DFT results

According to hybrid DFT (HSE06), ordered CdGeAs₀.₅P₁.₅ [C2, no. 5] has a cell length a of 12.37 Å, a lattice parameter b of 5.797 Å, a lattice constant c of 5.836 Å, a density of 4.820 g/cm^3, a mean nearest-neighbour distance of 2.406 Å and a conventional unit cell angle β of 117.7 deg.
At the DFT (r2SCAN) level, monoclinic In₂Ge₂O₇ shows a cell length a of 6.700 Å, a lattice parameter b of 8.825 Å, a lattice constant c of 4.945 Å, a density of 5.665 g/cm^3, a conventional unit cell angle β of 102.5 deg and a shortest In–neighbor distance in the first coordination shell of 2.125 Å. Experiment gives In2Ge2O7 (C2/m) a = 6.647, b = 8.773, c = 4.918 Å (300 K, X-ray diffraction, on the paper's own axes).